SnSe, 2D sheet
functional: HSE06@PBE
ionization potential (IP): 4.32 eV

NbTl3Se4 (I-43m, no. 217)
functional: PET-OMat-S (machine-learned potential)
V/N: 32.7 Å^3/atom

CdI2-type HfS2, ε_biax = -3% in the (0001) plane
functional: DFT-LDA
theoretical E_g^dir: 1.336 eV

SnSi5Ge6 (Pm, no. 6)
functional: GFN1-xTB (tight binding)
remark: doubtful
average electron effective mass: 0.34 m_e

AlCo (R-3m, no. 166), ε_biax = -2% in the (0001) plane
functional: DFT (PBEsol)
remark: doubtful
spin polarisation of the electronic states near the Fermi level: -5.80 %

Cu4NbTi (Amm2, no. 38)
functional: LDA (VWN)
density of states within about 0.2 eV of the Fermi energy: 0.659 states/eV per atom

Ge2SbAsTe5 (P3m1, no. 156)
functional: SCAN
remark: doubtful: it includes the strain energy of another functional's geometry
ΔE_f: -0.04 eV/atom

wurtzite InAs (P6_3mc, no. 186)
functional: r2SCAN meta-GGA
remark: doubtful
mass per unit volume: 5.527 g/cm^3
measured: InAs (F-43m): density = 5.67 g/cm³

FeCo (Cmmm, no. 65), (001)-plane biaxial strain: -3%, cell clamped out of plane
functional: DFT (PBE)
net spin moment: 2.14 μ_B/atom
measured: unstrained FeCo (CuZn type, Pm-3m): saturation moment per atom = 2.35 μB (0 K, ordered state)

GeSi5C6 (P3m1, no. 156)
functional: SCAN
harmonic mean of the directional hole effective masses: 0.577 m_e

Co2Ru2TiTa (Imm2, no. 44), ε_biax = -4.5% in the (010) plane
functional: SevenNet-l3i5 (machine-learned potential)
V/N: 13.4 Å^3/atom

InNbYC (P6_3mc, no. 186)
functional: SevenNet-0 (machine-learned potential)
bulk modulus K: 107 GPa

NbRuO4 (Cmmm, no. 65)
functional: revPBE
net spin moment: 0.07 μ_B/atom

ordered Ga0.8Al0.2N (I-4m2, no. 119)
functional: DFT (PBEsol)
remark: doubtful: it includes the strain energy of another functional's geometry
ΔE_f: -0.79 eV/atom

Al3Ni9C (P4/mmm, no. 123), in the unit cell of Ni9Ga3C
functional: DFT-LDA
density of states within about 0.4 eV of the Fermi energy: 0.652 states/eV per atom

hexagonal NiSe
functional: DFT (PBE)
remark: doubtful
ab-plane unscreened plasma frequency: 4.619 eV
ab-plane ρ × λ: 10.94 10⁻¹⁶ Ω m²

WTeO6 (P4/mmm, no. 123), under 15 GPa
functional: r2SCAN meta-GGA
V/N: 12.7 Å^3/atom

Li3TlSe2 (Cmme, no. 67)
functional: DFT (PBEsol)
V/N: 30.9 Å^3/atom

wurtzite Si0.5Ge0.5
functional: r2SCAN meta-GGA
theoretical E_g^dir: 0.689 eV

ordered AlAs0.5Sb0.5 (P3m1, no. 156)
functional: DFT-LDA
remark: doubtful: the gap is so narrow that the bands may be inverted
harmonic mean of the directional hole effective masses: 0.199 m_e

Zr2PtNi (Amm2), -0.75% biaxial strain in the (001) plane
functional: DFT (PBEsol)
maximum distance from Ni to its first-shell neighbors: 2.913 Å
ε_zz (z normal to the (001) plane): 0.730 %

ordered Hf0.25Zr0.75O2 (Amm2, no. 38)
functional: DFT (PBEsol)
remark: doubtful
harmonic mean of the directional hole effective masses: 1.706 m_e

Pb3Ge3WO12 (R3, no. 146)
functional: DFT (PBEsol)
ΔE_f: -1.64 eV/atom

chalcopyrite CdSiP2, in the unit cell of CdSiAs2
functional: PET-OMAD-S+D3(BJ) (machine-learned potential)
lowest zone-center optical phonon frequency (negative if imaginary): 70.39 cm^-1

awaruite (Ni3Fe)
functional: r2SCAN meta-GGA
net spin moment: 1.32 μ_B/atom
measured: saturation moment per atom = 1.2 μB (Cu3Au type, ordered, approximate)

ordered PtPdGe0.5Si1.5 (Pm, no. 6), ε_biax = -2.4% in the (001) plane
functional: PET-MAD-S 1.6 (machine-learned potential)
V/N: 14.9 Å^3/atom

InGaAsBi (Pmm2)
functional: WC
remark: doubtful: differences from other cells or methods may come from unequal k-meshes, smearings or other settings; without LO-TO splitting
ω_max(Γ): 211 cm^-1

fcc Au
functional: r2SCAN meta-GGA
S-wave velocity of the polycrystalline material: 1.021 km/s
θ_D from the mean sound velocity: 133.1 K
measured: transverse speed of sound = 1.2 km/s (approximate), Debye temperature = 162 K (fcc)

Cd2HgS2Se (Imm2, no. 44), in the unit cell of HgZn2S2Se
functional: HSE06@PBE
theoretical energy band gap: 1.46 eV

defect chalcopyrite CdAl2S4 (I-4), +1% biaxial strain in the (110) plane
functional: rSCAN
theoretical energy band gap: 3.42 eV
measured: unstrained CdAl2S4 (I-4): band gap = 3.82 eV (single crystal, 295 K, transmittance and reflectance)

Na4B2O5 (C2/c), +2% biaxial strain in the (100) plane
functional: DFT (PBE)
lowest zone-center optical phonon frequency (negative if imaginary): 72.83 cm^-1
mean high-frequency relative permittivity: 2.423
static refractive index n(0) averaged over directions: 1.557

ordered In0.5Ga0.5S0.5Se0.5 (P-6m2, no. 187)
functional: PET-OMat-S+D3(BJ) (machine-learned potential)
ΔE_f: -0.55 eV/atom